Computed values

NaPdPSe4 in I4/mcm, -1% biaxial strain in the (100) plane / PET-OMAD-S (machine-learned potential) / volume per atom 25 Å³ per atom
SnGeS2 in P1 / rev-vdW-DF2 / volume per atom 23 Å³ per atom
fcc Li, +2% biaxial strain in the (111) plane / GGA-PBEsol / volume per atom 21 Å³ per atom [measured: unstrained Li (Fm-3m): volume 21.35 Å³/atom (diffraction)]
cadmium magnesium oxide Cd3Mg4O7 in Imm2, No. 44, +1% uniaxial strain along [010] / DFT-LDA / volume per atom 13 Å³ per atom
GeBiSbS4 in I-4m2, No. 119 / MACE-MPA-0 (machine-learned potential) / volume per atom 24 Å³ per atom
zinc tin oxide ZnSnO2 in P4mm, No. 99 / r2SCAN+D3(BJ) / volume per atom 17 Å³ per atom
Co-Pt-Pd compound Co4Pt3Pd in Pmmm, No. 47, at 16 GPa / EAM (force field) / volume per atom 12 Å³ per atom
silver tantalum oxide AgTaO3 in R-3c, No. 167 / GGA-PBEsol / volume per atom 12 Å³ per atom [measured: AgTaO3 (R3c): volume 12.10 Å³/atom (diffraction)]